DFT results

With r2SCAN+SOC, we obtain for Mg3Sc2Os (space group P4/mmm) a density of electronic states g(E) within roughly 0.2 eV on either side of the Fermi level of 0.381 states/eV per atom. With DFT-r2SCAN, we obtain for Pb3SnSe4 (space group R-3m) a volume of 28.9 A^3/atom. With HLE17, we obtain for CuAl3P2Se2 (space group P-4m2) an electron effective mass m* of 0.50 m₀. With PET-OMat-S (machine-learned potential), we obtain for HfTiNi2Si8 (space group P2/m) a volume of 15.3 A^3/atom. Calculations on Au3Hg2 (space group I4/mmm) with DFT-PBEsol yield a bulk modulus K of 127 GPa. With DFT-PBEsol, we obtain for Sr2NbO4 (space group I4/mmm) (uniaxial strain ∥ [110]: +1%) a lowest Γ-point phonon frequency excluding acoustic modes (imaginary reported as negative) of 80.76 cm⁻¹. With DFT-r2SCAN, we obtain for CuAl2-type Ta2Ni (space group I4/mcm) (-1% biaxial strain in the (100) plane) a density of electronic states g(E) within roughly 0.2 eV on either side of the Fermi level of 0.859 states/eV per atom, an E_strain of 3.680 meV per atom and a mean in-plane stress (negative in compression) of -3.852 GPa. Calculations on WHfNbO6 (space group P312) with DFT (LDA) yield a formation energy of -2.83 eV atom⁻¹. Calculations on Y2C3N6 (space group C2/m) ((001) in-plane biaxial strain of -1.5%) with HISS yield a calculated lowest direct band-gap energy E_dir of 4.309 eV, an E_strain of 3.273 meV per atom and a mean in-plane stress (negative in compression) of -2.843 GPa. With DFT-HSE06, we obtain for 27R-silicon carbide (uniaxial strain ∥ [1-100]: -1.5%) a volume of 10.2 A^3/atom. Experimentally, unstrained SiC (27-layer polytype, R3m) has a volume of 10.34 Å³/atom (diffraction). Calculations on La4O (space group Pm-3m) with DFT-r2SCAN yield a lattice constant a of 5.199 angstrom, a mass per unit volume of 6.756 g/cm^3, a ⟨d_NN⟩ of 2.815 angstrom, a shortest bond length from O to its first coordination sphere of 2.599 angstrom and a longest O–X distance (X = first-shell neighbor) of 2.599 angstrom. Calculations on GaAl4N5 (space group I-4) (at a pressure of 10 GPa) with DFT-HSE06 yield a calculated bandgap energy of 4.66 eV. With DFT-HSE06, we obtain for K2CdZrO4 (space group I-4) (remark: doubtful: it relaxed to a cell whose proportions differ from the given one's by over 8%) a calculated bandgap energy of 4.20 eV. Calculations on Cu7Ge (space group Fm-3m) (+2.25% shear strain between [110] and [001]) with optB88-vdW yield a calculated bandgap energy of 0.00 eV. With DFT-HSE06, we obtain for Cu2CdSnS2Se2 (space group C2) ((001) in-plane biaxial strain of +1.5%) a calculated bandgap energy of 0.89 eV. With OFR2, we obtain for NbMo2C2 (space group R-3m) a formation energy of -0.34 eV atom⁻¹.